Calculated properties

According to PBEsol, Ba2ZrS4 (I4/mmm) (-0.5% biaxial strain in the (001) plane) has a lattice constant a of 4.909 Å, a cell length c of 15.70 Å, a theoretical density of 4.337 g/cc, an average nearest-neighbor distance ⟨d_NN⟩ of 2.660 Å, a min. Zr–1NN distance of 2.455 Å and a longest Zr bond length in the first coordination shell of 2.566 Å. Experimentally, unstrained Ba2ZrS4 (I4/mmm) has a = 4.854, c = 15.911 Å (single crystal, 100 K, single-crystal X-ray diffraction).
According to PBE, MnCoPdNi (Pmm2) ((001) biaxial strain, ε = -3%) has a lattice constant a of 2.601 Å, a lattice constant b of 3.498 Å, a cell length c of 5.456 Å, a theoretical density of 9.332 g/cc, an average nearest-neighbor distance ⟨d_NN⟩ of 2.501 Å and a min. Pd–1NN distance of 2.601 Å.